Within r²SCAN, barium lanthanum silver oxide (Ba2LaAg5O6) (No. 12) is found to have a volume of 17 Å³/atom.

copper manganese sulfide (Cu3MnS4) (No. 215) was studied in r²SCAN, where its volume equals 20 Å³/atom.

Within r²SCAN, scandium silver carbide (Sc3AgC) (No. 140) is found to have a volume of 18 Å³/atom.

rubidium indium molybdate (No. 164) was studied in r²SCAN, where its volume equals 19 Å³/atom. In the lab, it shows a volume of 18.62 Å³/atom (diffraction).

RbVOF3 (Pbam) was studied in r²SCAN+U, where its volume equals 16 Å³/atom. In the lab, it shows a volume of 15.86 Å³/atom (93 K, diffraction).

Within r²SCAN+rVV10, silver copper plutonium chloride (Ag2CuPuCl8) (No. 2) is found to have a volume of 24 Å³/atom.

Within r²SCAN, intermetallic Sr2AuGa2 (No. 12) is found to have a volume of 28 Å³/atom.

Within r²SCAN, potassium yttrium tetrafluoride (No. 144) is found to have a volume of 16 Å³/atom.

ordered Cr2Ga0.5Al0.5 (No. 65) was studied in r²SCAN, where its volume equals 13 Å³/atom.

TmNi4Au (F-43m) was studied in r²SCAN, where its volume equals 13 Å³/atom.

Within r²SCAN+rVV10, Tl2In3At5 (No. 12) is found to have a volume of 43 Å³/atom.

rubidium silver bismuth chloride (RbAgBiCl6) (No. 5) was studied in r²SCAN+rVV10, where its volume equals 32 Å³/atom.

Within r²SCAN, TlBi(CO3)2 (C2/c) is found to have a volume of 15 Å³/atom.

Within r²SCAN, rhodium bismuth sulfide (Rh3Bi2S2) (No. 166) is found to have a volume of 19 Å³/atom.

Within r²SCAN, intermetallic Y5Ir3 (No. 193) is found to have a volume of 23 Å³/atom.

silver copper bromide (AgCuBr4) (No. 15) was studied in r²SCAN+U+rVV10, where its volume equals 27 Å³/atom.

Within r²SCAN, cesium potassium magnesium fluoride (Cs2KMgF6) (No. 225) is found to have a volume of 19 Å³/atom.

Within r²SCAN+rVV10, C14H10O5 (No. 15) is found to have a volume of 10 Å³/atom.

Within r²SCAN, TiPd2Zn (Pmmn) is found to have a volume of 15 Å³/atom.

cesium promethium niobium oxide (Cs3PmNb2O8) (No. 164) was studied in r²SCAN, where its volume equals 21 Å³/atom.

Within r²SCAN, V3Cr2Fe (P4/mmm) is found to have a volume of 13 Å³/atom.

Within r²SCAN, intermetallic Y2Cu3Al (No. 194) is found to have a volume of 18 Å³/atom.

Within r²SCAN, Pd4AgB (Immm) is found to have a volume of 14 Å³/atom.

Within r²SCAN+rVV10, La8Sb3Te4S (No. 166) is found to have a volume of 33 Å³/atom.